Simulation summary

MS2 gives Ti2GaC MAX phase in P63/mmc (-1.2% uniaxial strain along [0001]) a near-Fermi-level density of states (DOS, window half-width ≈ 0.2 eV) of 0.332 states/eV per atom.

r2SCAN predicts that Ru2Ni4CoCu in C222 has a near-Fermi-level density of states (DOS, window half-width ≈ 0.2 eV) of 1.322 states/eV per atom.

PBEsol predicts that the lanthanum nickel silicide LaNiSi in I41md has a near-Fermi-level density of states (DOS, window half-width ≈ 0.2 eV) of 0.765 states/eV per atom.

WC predicts that the manganese iron magnesium nitride MnFe2MgN in P4/mmm (+2% biaxial strain in the (001) plane) has a near-Fermi-level density of states (DOS, window half-width ≈ 0.2 eV) of 0.801 states/eV per atom, a spin polarization ratio near the Fermi energy of -39.31 % and a maximum site-projected spin moment of 1.590 μ_B.

rev-vdW-DF2 gives 2H-niobium(IV) sulfide (+0.75% biaxial strain in the (0001) plane) a near-Fermi-level density of states (DOS, window half-width ≈ 0.2 eV) of 0.929 states/eV per atom, an E_strain of 1.432 meV atom⁻¹ and a mean in-plane stress (negative in compression) of 1.742 GPa.

PBEsol+SOC predicts that the Re-Ni-Sn compound ReNiSn in F-43m (on the lattice of MnNiSn) has a near-Fermi-level density of states (DOS, window half-width ≈ 0.2 eV) of 1.320 states/eV per atom, a maximum site-projected spin moment of 1.193 μ_B and a maximum on-site orbital magnetic moment (absolute value) of 0.041 μ_B.

AM05 gives the Cr-Au compound Cr3Au in Pm-3n (on the lattice of V3Au) a near-Fermi-level density of states (DOS, window half-width ≈ 0.2 eV) of 1.302 states/eV per atom and a maximum site-projected spin moment of 0.000 μ_B.

HSE06 predicts that the manganese platinum antimonide MnPt5Sb in P4/mmm has a near-Fermi-level density of states (DOS, window half-width ≈ 0.2 eV) of 0.323 states/eV per atom, a spin polarization ratio near the Fermi energy of 5.72 % and a maximum site-projected spin moment of 4.385 μ_B.

r2SCAN gives the Ti-Mn compound Ti7Mn2 in C2/m (-1.6% biaxial strain in the (001) plane) a near-Fermi-level density of states (DOS, window half-width ≈ 0.2 eV) of 0.909 states/eV per atom, an E_strain of 7.052 meV atom⁻¹ and a mean in-plane stress (negative in compression) of -4.490 GPa.

vdW-DF-cx gives the Cu-Sn compound CuSn in P6/mmm (remark: doubtful) a near-Fermi-level density of states (DOS, window half-width ≈ 0.2 eV) of 0.402 states/eV per atom.

rev-vdW-DF2 gives Zr4WMn5 in P4/mmm a near-Fermi-level density of states (DOS, window half-width ≈ 0.2 eV) of 0.908 states/eV per atom, a spin polarization ratio near the Fermi energy of -29.93 % and a maximum site-projected spin moment of 0.772 μ_B.

BEEF-vdW predicts that the Sr-Ca-Cu compound SrCa3Cu4 in P3m1 (+1% uniaxial strain along [1-100]) has a near-Fermi-level density of states (DOS, window half-width ≈ 0.2 eV) of 0.556 states/eV per atom.

PBEsol+SOC predicts that the vanadium manganese germanide VMn2Ge in P4/mmm has a near-Fermi-level density of states (DOS, window half-width ≈ 0.2 eV) of 0.723 states/eV per atom, a maximum site-projected spin moment of 0.669 μ_B and a maximum on-site orbital magnetic moment (absolute value) of 0.011 μ_B.

r²SCAN+rVV10 predicts that the zirconium nitride Zr3N in P6322 (on the lattice of Zr3O) (remark: doubtful: the average over energy may be far from the value at the Fermi level itself, and can even change the other way) has a near-Fermi-level density of states (DOS, window half-width ≈ 0.2 eV) of 0.582 states/eV per atom.

LDA gives the Ca-Li-Ga compound CaLiGa3 in I-4m2 (-1.5% uniaxial strain along [100]) a near-Fermi-level density of states (DOS, window half-width ≈ 0.2 eV) of 0.350 states/eV per atom, an E_strain of 1.185 meV atom⁻¹ and a longitudinal stress in uniaxial tension (+) or compression (−) of -1.257 GPa.

r²SCAN+D3(BJ)-ATM predicts that the Mg-Pd-Ga compound MgPd6Ga in P4/mmm has a near-Fermi-level density of states (DOS, window half-width ≈ 0.2 eV) of 0.929 states/eV per atom.

r2SCAN predicts that the Co-Ag-Cu compound CoAg2Cu2 in I4/mmm (+2% biaxial strain in the (001) plane, other dimensions held) has a near-Fermi-level density of states (DOS, window half-width ≈ 0.2 eV) of 0.398 states/eV per atom, a spin polarization ratio near the Fermi energy of -28.24 %, a maximum site-projected spin moment of 1.887 μ_B, a M_orb for the most magnetic atomic species of 0.088 μ_B, an E_strain of 8.907 meV atom⁻¹ and a mean in-plane stress (negative in compression) of 4.839 GPa.

PBEsol gives the Ta-W-Mo compound TaW5Mo in Fmm2 (-3% biaxial strain in the (001) plane) a near-Fermi-level density of states (DOS, window half-width ≈ 0.2 eV) of 0.440 states/eV per atom, an E_strain of 50.39 meV atom⁻¹ and a mean in-plane stress (negative in compression) of -17.70 GPa.

r2SCAN gives ScZrCoSi2 in C2/m a near-Fermi-level density of states (DOS, window half-width ≈ 0.2 eV) of 0.502 states/eV per atom.

HSE06 gives the calcium palladium boride CaPd3B in Pm-3m a near-Fermi-level density of states (DOS, window half-width ≈ 0.2 eV) of 0.571 states/eV per atom, a C11 of 172.2 GPa, a C12 of 107.4 GPa and a C44 of -15.62 GPa.

r2SCAN gives the Mg-Co-Au compound Mg3CoAu2 in P4/mmm a near-Fermi-level density of states (DOS, window half-width ≈ 0.2 eV) of 0.398 states/eV per atom, a G_VRH of 42.52 GPa, an aggregate Young's modulus Y (VRH) of 111.5 GPa, a C11 of 139.1 GPa, a C12 of 69.76 GPa and a C13 of 87.16 GPa.

r2SCAN gives Heusler MnCo2Ge (-3% biaxial strain in the (001) plane) a near-Fermi-level density of states (DOS, window half-width ≈ 0.2 eV) of 0.308 states/eV per atom, an average Fermi velocity of 5.411 10⁵ m/s, a spin polarization ratio near the Fermi energy of 82.79 %, a maximum site-projected spin moment of 3.203 μ_B, a M_orb for the most magnetic atomic species of 0.013 μ_B and an E_strain of 18.80 meV atom⁻¹. In experiments on unstrained MnCo2Ge (Fm-3m), the ordered moment is 3.25 μB (for Mn, XMCD).

r²SCAN+rVV10 gives the Sr-Ag-Al compound SrAg3Al2 in P6/mmm (+1.5% uniaxial strain along [0001]) a near-Fermi-level density of states (DOS, window half-width ≈ 0.2 eV) of 0.438 states/eV per atom, an E_strain of 1.367 meV atom⁻¹ and a longitudinal stress in uniaxial tension (+) or compression (−) of 1.458 GPa.

LDA predicts that Pd4AuIn in C2/m has a near-Fermi-level density of states (DOS, window half-width ≈ 0.2 eV) of 0.499 states/eV per atom.